Calculated properties

Task: estimate the r²SCAN+rVV10 result for rhombohedral TiNaO$_2$ [R-3m].
Answer: magnetic moment per atom 0.16 Bohr magnetons per atom

Task: estimate the PET-OMat-S (machine-learned potential) result for rhombohedral ordered RuGe$_{0.25}$Si$_{0.75}$ [R3] (+4.5% biaxial strain in the (11-20) plane).
Answer: strain-induced change in total energy 53.43 meV per atom and ⟨σ$_∥$⟩ (tension positive) 13.05 GPa

Task: estimate the PBE+U result for Ca2ReCrO6 [Fm-3m].
Answer: highest spin magnetic moment among all atomic sites 2.710 Bohr magnetons

Q: What does PBEsol give for cubic CoVSi [F-43m]?
A: The lowest zone-centre optic mode frequency (negative when imaginary) is 307.6 1/cm and the birefringence (n$_e$ − n$_o$) is 0.000.

Task: estimate the PBE+U result for trigonal Ni$_2$FeF$_9$ [P-3m1].
Answer: a-axis length 5.420 angstrom and unit cell dimension c 6.589 angstrom

Task: estimate the PBE+D3(BJ) result for BiSbSeTe2 [P21/m] (+1.2% uniaxial strain along [100]).
Answer: longest Te–neighbour distance in the first coordination sphere 3.090 angstrom and average Poisson strain -0.380 %

Task: estimate the r²SCAN+rVV10 result for hexagonal InS [P6$_3$/mmc] (at 1.5 GPa).
Answer: electronic density of states near the Fermi level (within about 0.2 eV) 0.454 states/eV per atom and average band velocity magnitude at E$_F$ 5.890 10⁵ m/s

Q: What does HSE06@PBE give for KY3S3TeSe [P-6]?
A: The calculated E$_g$ is 1.83 eV.

Q: What does HSE06@PBE give for a 2D slab of BiSbTe$_3$?
A: The IP is 5.27 eV.

Q: What does EAM (force field) give for B2 W$_{0.5}$Mo$_{0.5}$ (-4.5% uniaxial strain along [111], other dimensions held) (remark: without LO-TO splitting)?
A: The highest Γ-point phonon frequency is 252 1/cm.

Task: estimate the GFN1-xTB (tight binding) result for corundum-type Ti$_2$O$_3$ [R-3c].
Answer: electronic density of states near the Fermi level (within about 0.2 eV) 1.807 states/eV per atom and relative total energy (Pnma phase taken as zero) -127.8 meV per atom

Task: estimate the HSE06@PBE result for rhombohedral TaNaO$_3$ [R-3].
Answer: calculated E$_g$ (direct) 6.662 eV
In experiments on TaNaO3 (perovskite, Pnma), the band gap is 4.0 eV (powder, solid-state synthesis at 850 °C).

Task: estimate the PBE result for tetragonal ZnBa$_3$P$_2$O [P4/mmm].
Answer: average volume per atom 31.8 Å3/atom

Q: What does PET-MAD-S 1.6 (machine-learned potential) give for orthorhombic TaSiCSn [Pmm2] (-1.5% uniaxial strain along [001])?
A: The average volume per atom is 16.7 Å3/atom.

Task: estimate the r2SCAN result for zincblende Si$_{0.5}$Ge$_{0.5}$ [F-43m] (at 2 GPa) (remark: without LO-TO splitting).
Answer: highest Γ-point phonon frequency 424 1/cm
As measured, Si0.5Ge0.5 (diamond-type random alloy, Fd-3m) has a highest zone-centre phonon of 490 cm⁻¹ (film, 300 K, Raman scattering).

Task: estimate the PBEsol result for V4HfCN4 [R3m].
Answer: electronic density of states near the Fermi level (within about 0.2 eV) 0.665 states/eV per atom

Task: estimate the MACE-MPA-0 (machine-learned potential) result for tetragonal V$_3$HfO$_8$ [P-4m2].
Answer: average volume per atom 9.9 Å3/atom

Task: estimate the PET-OMat-S (machine-learned potential) result for 3R graphite (C) (started as C2/m) (remark: doubtful: it includes the strain energy of another functional's geometry).
Answer: relative total energy (P63/mmc phase taken as zero) -1.34 meV per atom

Task: estimate the r2SCAN result for Li2Ga [Cmcm] (remark: doubtful).
Answer: average volume per atom 15.1 Å3/atom
When it is measured, the volume is 15.83 Å³/atom (diffraction).

Q: What does PBE give for hexagonal TlGaY [P-62m]?
A: The enthalpy of formation is -0.36 eV/atom.

Q: What does r²SCAN+D4 give for tetragonal In$_2$SrSi$_2$ [I4/mmm] (remark: doubtful: it includes the strain energy of another functional's geometry)?
A: The enthalpy of formation is -0.13 eV/atom.

Q: What does PBE give for ZnGeO3 [R-3] (on the lattice of ZnSnO3) (remark: without LO-TO splitting)?
A: The highest Γ-point phonon frequency is 573 1/cm.

Q: What does MACE-MPA-0 (machine-learned potential) give for ε-FeSi [P213] (at 8 GPa)?
A: The lowest zone-centre optic mode frequency (negative when imaginary) is 193.8 1/cm.

Q: What does PET-OMAD-S (machine-learned potential) give for trigonal MoSi$_4$C$_5$ [P3m1] (+2.4% uniaxial strain along [11-20], other dimensions held)?
A: The strain-induced change in total energy is 7.525 meV per atom and the σ (uniaxial, tension positive) is 8.956 GPa.

Task: estimate the PET-MAD-S 1.6 (machine-learned potential) result for tetragonal Cu$_2$VYSi$_4$ [P4mm].
Answer: bulk modulus B 117 GPa

Task: estimate the SevenNet-l3i5 (machine-learned potential) result for Cs2RbBr3 [I4/mmm].
Answer: enthalpy of formation -1.86 eV/atom

Task: estimate the HSE06 result for rhombohedral CdPbSeTe [R3m] (at 4.5 GPa).
Answer: calculated E$_g$ 0.28 eV

Q: What does PET-OMAD-S (machine-learned potential) give for TaPbSe2 [P-6m2]?
A: The average volume per atom is 23.7 Å3/atom.
In the lab, TaPbSe2 (P-6m2) shows a volume of 23.96 Å³/atom (diffraction).

Q: What does PBEsol give for a 2D slab of Al$_6$TeSe$_3$S$_2$ (on the lattice of Ga6TeSe3S2) (remark: doubtful)?
A: The electron affinity χ is 3.99 eV.

Task: estimate the PBE result for rhombohedral ordered LiCl$_{0.8}$Br$_{0.2}$ [R-3m].
Answer: average volume per atom 18.0 Å3/atom

Q: What does MACE-MPA-0 (machine-learned potential) give for orthorhombic TiCaO$_3$ [Amm2]?
A: The enthalpy of formation is -3.24 eV/atom.
Measurements on TiCaO3 (Pnma) find a formation enthalpy of -1660.6 kJ/mol, or -3.4422 eV/atom (298 K).

Q: What does PBE give for rhombohedral Ru$_3$Ta$_3$Nb$_2$ [R-3m] (at 3 GPa)?
A: The a-axis length is 5.980 angstrom, the unit cell dimension c is 12.86 angstrom, the volumetric mass density is 12.91 g/cc, the mean distance to the closest neighbouring atom is 2.751 angstrom, the shortest Ta nearest-neighbour distance is 2.751 angstrom and the longest Ta–neighbour distance in the first coordination sphere is 2.990 angstrom.